PBE gives Sb<sub>Te</sub> in trigonal Te (#152) (1-in-27 replacement) (remark: doubtful: the k-mesh, or the interpolation on it, may be too coarse) a lattice constant a of 4.558 Å, a cell length c of 5.841 Å, an average nearest-neighbor distance at the 2-coordinate dopant site of 2.896 Å and a ΔV<sub>atom</sub>/V<sub>atom</sub> of -1.941 %.

PET-MAD-S 1.6 (machine-learned potential) gives tetragonal Li<sub>4</sub>NH (#88) a V/N of 9.6 A^3/atom. Measurements on it find a volume of 9.79 Å³/atom (293 K, diffraction).

PBEsol predicts that neutral Vac<sub>N</sub> (site 1 of 2) in β-Si<sub>3</sub>N<sub>4</sub> (42-site supercell, μ_Si at the Si-rich limit) has a formation energy E<sub>f</sub> of 3.62 eV.

LAK gives orthorhombic ordered Sn<sub>0.75</sub>Si<sub>0.125</sub>Ge<sub>0.125</sub>O<sub>2</sub> (#47) (remark: doubtful: it includes the strain energy of another functional's geometry) a formation energy per atom of -2.05 eV atom⁻¹.

PBEsol predicts that trigonal In<sub>2</sub>CO (#156) has an electronic density of states near the Fermi level (within about 0.4 eV) of 0.175 states/eV per atom.

optB88-vdW predicts that Janus PtSSe (remark: doubtful: it relaxed to a cell whose proportions differ from the given one's by over 8%) has a formation energy per atom of -0.44 eV atom⁻¹.

AM05 gives AuCuSn2 (P-3m1) (remark: doubtful: it includes the strain energy of another functional's geometry) a formation energy per atom of -0.15 eV atom⁻¹.

PET-OMat-S (machine-learned potential) predicts that ZrTi2N3 (Immm) has a formation energy per atom of -1.75 eV atom⁻¹.

r2SCAN predicts that neutral Se<sub>Te</sub> (next to 3 Mo) in trigonal TiMoSe<sub>2</sub>Te<sub>2</sub> (#156) (supercell size: 24 atoms, reference: pure elements) (remark: doubtful: it includes the strain energy of another functional's geometry) has a formation energy E<sub>f</sub> of -0.64 eV.

PBE gives the orthorhombic TaTiO<sub>4</sub>(010) surface (#65) (slab thickness = 10.2 Å) a mean NN distance of 1.966 Å, an extent of the slab's atomic coordinates along the surface normal of 9.438 Å and a smallest interatomic separation of 1.869 Å.

PBE gives trigonal ordered W<sub>0.5</sub>Mo<sub>0.5</sub>S<sub>1.75</sub>Te<sub>0.25</sub> (#156) a calculated gap between the highest occupied and lowest unoccupied levels of 0.051 eV.

PBEsol gives the monoclinic Tl<sub>2</sub>BiSbSe<sub>4</sub>(010) surface (#12) (slab thickness = 6.3 Å) a surface energy of 0.53 J m⁻².

r2SCAN predicts that trigonal ordered Ga<sub>0.5</sub>Al<sub>0.5</sub>N (#156) has a calculated bandgap of 3.40 eV.

HSE06@PBE gives the monoclinic GaAlNP(010) surface (#8) (slab thickness = 3.5 Å) a calculated minimum direct energy gap of 3.725 eV.

PET-MAD-S 1.6+D3(BJ) (machine-learned potential) gives a two-dimensional (2D) nanosheet of monoclinic NbMoReS<sub>6</sub> (#8) (1L) a formation energy per atom of -0.93 eV atom⁻¹.

LDA gives a two-dimensional (2D) nanosheet of rhombohedral FePSe<sub>3</sub> (#148) (1L) (remark: doubtful) a calculated bandgap of 0.16 eV. In the lab, bulk FePSe3 (rhombohedral, R-3) shows an optical gap of 1.3 eV.

LDA gives the monoclinic ordered In<sub>0.25</sub>Ga<sub>0.25</sub>Al<sub>0.5</sub>N(010) surface (#8) (slab thickness = 4.8 Å) (remark: doubtful: it includes the strain energy of another functional's geometry) a surface energy of 2.08 J m⁻².

LDA gives hexagonal Ni<sub>3</sub>Ge<sub>2</sub> (#187) an electronic density of states near the Fermi level (within about 0.2 eV) of 0.465 states/eV per atom.

MACE-MPA-0 (machine-learned potential) gives tetragonal Fe<sub>2</sub>CoNi (#123) a bulk modulus K of 156 GPa.

PBE gives a (100) film of Fe2Ni3 (about 7 Å thick ({211} on the underlying cubic axes), with Pd for the outermost Fe) a calculated bandgap of 0.00 eV.

HSE06@PBE predicts that the β-KBiS<sub>2</sub>(10-10) surface (slab thickness = 7.2 Å) has a calculated bandgap of 1.05 eV. Measurements on bulk KBiS2 (R-3m) find a band gap of 1.55 eV (powder, diffuse reflectance).

HSE06@PBE gives a two-dimensional (2D) nanosheet of orthorhombic GeS (3-layer-thick film) a calculated bandgap of 2.02 eV. Experimentally, GeS (Pnma) has a band gap of 1.6 eV (nanostructure, 60 layers, absorption edge).

mBJ predicts that Hf<sub>Sn</sub> in cubic SrSnO<sub>3</sub> (1-in-8 replacement) has a calculated largest eigenvalue gap in the neighborhood of the Fermi level of 3.348 eV and a calculated gap between the highest occupied and lowest unoccupied levels of 3.348 eV. In the lab, undoped SrSnO3 (Pnma) shows a band gap of 4.1 eV.

PBEsol gives the trigonal BaZnO<sub>2</sub>(10-10) surface (#152) (slab thickness = 11.9 Å) a mean NN distance of 2.075 Å, an extent of the slab's atomic coordinates along the surface normal of 11.09 Å and a smallest interatomic separation of 1.840 Å.

SevenNet-l3i5 (machine-learned potential) gives monoclinic CaCdF<sub>4</sub> (#12) a V/N of 13.9 A^3/atom.

r2SCAN+D4 predicts that B1 CdS has a calculated bandgap of 0.73 eV. When CdS (phase not stated) is measured, the band gap is 2.4 eV (bulk crystal).

PBEsol gives the ferroelectric LiTaO<sub>3</sub>(11-20) surface (slab thickness = 5.2 Å) (remark: doubtful: it includes the strain energy of another functional's geometry) a surface energy of 1.13 J m⁻².

PBEsol predicts that rhombohedral Mg<sub>2</sub>Sn<sub>2</sub>As<sub>3</sub> (#160) has an electronic density of states near the Fermi level (within about 0.2 eV) of 0.324 states/eV per atom.

EAM (force field) gives Fe2MoNi2 (C2/m) a bulk modulus K of 151 GPa.

EAM (force field) gives monoclinic CoNiAl<sub>2</sub> (#4) a V/N of 11.7 A^3/atom.

HSE06@PBE predicts that the beta-Ge<sub>3</sub>N<sub>4</sub>(0001) surface (#176) (slab thickness = 4.7 Å) has an ionization energy of 6.93 eV.

PBE gives the L10 FeNi(110) surface (slab thickness = 3.5 Å) (remark: doubtful: it includes the strain energy of another functional's geometry) a surface energy of 2.32 J m⁻².